Simulation summary

Within r2SCAN+rVV10, Li2PdCl5 in C2/m is found to have an atomic volume of 20.2 Å^3/atom. CoLiO₂ in P-3m1, #164 was studied in r2SCAN+U, where its total (electronic + ionic) dielectric constant equals 12.9. LaKO₂ in R-3m, #166 was studied in r2SCAN, Reuss's bound at 300 K, where its r2SCAN Reuss-averaged bulk modulus at room temperature equals 63 GPa. Within DFT-r2SCAN, ReTaSr₂O₆ in Fm-3m, #225 is found to have a spectral width of the transparent region above the lowest plasmon frequency of 1.03 eV, a hyperbolic bandwidth of 0.00 eV, a metric chroma (C*) of 30, a L* of 51, an a* of 0.00 and a yellowness (b*) of -30. GaGeP in Pmn2₁, #31 was studied in DFT-r2SCAN, where its separation ΔE between the top valence band and the next lower band at the hole band edge equals 0.44 eV, its smallest vertical gap to the next band up among states near the conduction band edge equals 0.00 eV, its smallest energy separation to the next band among states near the valence band maximum equals 0.36 eV, its energy separation between the CBM and the opposite-spin conduction band edge equals 0.00 eV, its absolute VBM offset between spin channels equals 0.00 eV and its average effective mass of the heavier carrier equals 0.25 m₀. InAl3As4 in P-43m was studied in r2SCAN, of the electrons alone, at long wavelengths, where its n_max − n_min equals 0.000 and its optical refractive index equals 2.991. Within DFT-r2SCAN, TcTiSi₄ in Cmmm, #65 is found to have a calculated energy band gap of 0.00 eV. Na₂GeSeCl₂ in P2₁/m, #11 was studied in DFT-HSE06, where its calculated direct band gap equals 1.04 eV. Th2SbAs in R-3m was studied in DFT-PBEsol, where its 300 K nanowire resistivity for a square cross section 8 nm on a side equals 42.7 μΩ cm. Within DFT-r2SCAN, Li₄P₂S₆ in P-31m, #162 is found to have a mass density of 2.22 g/cc, an energy relative to competing phases of -40 meV/atom and a cohesive energy Ec of 3.59 eV per atom. Within r2SCAN+rVV10, double perovskite LaNaCs₂Cl₆ is found to have a formation enthalpy of -2.53 eV per atom. Experimentally, LaNaCs2Cl6 (Fm-3m) has a formation enthalpy of -2391 kJ/mol, or -2.478 eV/atom (ideal cryolite (elpasolite), cubic, single crystal, 298 K, solution calorimetry with thermochemical cycle). Zn₂CaP₂ in P-3m1, #164 was studied in G0W0@r2SCAN, where its minimum over k of Ec(k) − Ev(k) in r2SCAN-based G0W0 equals 2.03 eV and its Eg,dir − Eg (G0W0 on r2SCAN) equals 0.26 eV. Nb2CS2 in R-3m was studied in DFT-r2SCAN, where its formation enthalpy equals -1.00 eV per atom. In₃Hf₁₀Sb₃ in P-62m, #189 was studied in DFT-r2SCAN, where its calculated energy band gap equals 0.00 eV. Within DFT-r2SCAN, CaGe2O5 in P-1 is found to have an atomic volume of 11.4 Å^3/atom. When it is measured, the volume is 11.35 Å³/atom (diffraction). Within Boltzmann equation in PET-OMat, on a structure that the potential relaxed and DFT didn't, with La's mass set to 209, LaEr2In3O9 in P63cm (temperature: 300, mass of: La, mass: 209.0) is found to have a relative coherence contribution to the lattice thermal conductivity at room temperature (BTE, machine-learned potential, mass of one element modified) of 6 %, a four-phonon scattering fraction for heat-carrying phonons at room temperature (BTE, MLIP, one element's mass changed) of 4 % and a phonon MFP at 50% κL accumulation at room temperature from the MLIP-based BTE with the atomic mass of one element modified of 71.6 nm. Within DFT-r2SCAN, α-AlBaF₅ is found to have a net magnetization of 0.00 μB/atom. Within DFT-r2SCAN, Al₄AuPd in R-3m, #166 is found to have a spectral width of the transparent region above the lowest plasmon frequency of 0.00 eV, a hyperbolic bandwidth of 0.00 eV, a metric chroma (C*) of 60, a L* of 89, an a* of -1 and a yellowness (b*) of 60. K3ICl4 in P-3m1 was studied in DFT-r2SCAN, where its net magnetization equals 0.00 μB/atom. Zr2TcAl in P4/mmm was studied in DFT-r2SCAN, where its electron-phonon resistivity at 300 K equals 22.8 μΩ cm. SnPtNb in F-43m, #216 was studied in DFT-PBE, where its net magnetization equals 0.30 μB/atom. TiNd₂CeO₇ in Cmc2₁, #36 was studied in DFT-r2SCAN (remark: 4f levels left out), where its calculated energy band gap equals 2.10 eV. BiB₃O₆ in R3, #146 was studied in DFT-r2SCAN, where its mass density equals 4.80 g/cc, its energy relative to competing phases equals 45 meV/atom and its cohesive energy Ec equals 6.05 eV per atom. When BiB3O6 (C2) is measured, the density is 4.9 g/cm³. TcLuB₂ in Pnma, #62 was studied in DFT-r2SCAN, where its formation enthalpy equals -0.69 eV per atom. Within DFT-r2SCAN, Rh₃LuO₆ in C2/m, #12 is found to have a calculated energy band gap of 1.74 eV. Sc₃B₄S in P-6m2, #187 was studied in DFT-r2SCAN, where its lowest principal value of ρe-ph at room temperature from the r2SCAN functional equals 13.69 μΩ cm, its ρ_max/ρ_min over crystal directions in r2SCAN equals 2.24, its electrical resistivity due to phonon scattering at 77 K, calculated with Ziman's formula and the r2SCAN functional equals 0.54 μΩ cm, its phonon-limited (1/ρ)(dρ/dT) at room temperature equals 0.52 % per K, its Drude relaxation time at room temperature (r2SCAN) equals 17.0 fs and its plasma energy ħω_p (r2SCAN) equals 4.15 eV. Within DFT (LDA), BiPb₄In₂ in R-3m, #166 is found to have a mass density of 10.70 g/cc and a N(EF) of 0.52 per eV per atom. Within r2SCAN, from the optical spectrum, Pt₂RhTi in P4/mmm, #123 is found to have an intraband plasma frequency of 4.59 eV. ScF₃ in Pnma, #62 (temperature: 300) was studied in DFT-PBEsol, where its κL in the highest-conductivity direction (BTE, PBEsol, 300 K) equals 3.96 W/(m K), its directionally averaged isotopically pure lattice thermal conductivity κ_lat at room temperature from the Boltzmann transport equation with the PBEsol functional equals 3.07 W/(m K), its relative contribution of four-phonon processes to the scattering of heat-carrying modes at room temperature, from the Boltzmann transport equation with the PBEsol functional equals 13 % and its PBEsol BTE phonon MFP at 50% thermal conductivity accumulation at room temperature equals 3.0 nm. Within BEEF-vdW, Sn₃Ir₂RuAc₃ in P-62m, #189 is found to have a calculated energy band gap of 0.00 eV. MnS in P6₃mc, #186 was studied in DFT-HSE06, where its calculated direct band gap equals 4.02 eV and its mass density equals 3.25 g/cc. Measurements on it find a density of 3.248 g/cm³ (wurtzite). Ga₂S₃ in R3m, #160 was studied in r2SCAN+rVV10, where its lowest optical phonon frequency equals 41 cm⁻¹, its highest zone-centre vibrational frequency including the LO shift equals 448 cm⁻¹ and its total hyperbolic bandwidth equals 100 cm⁻¹.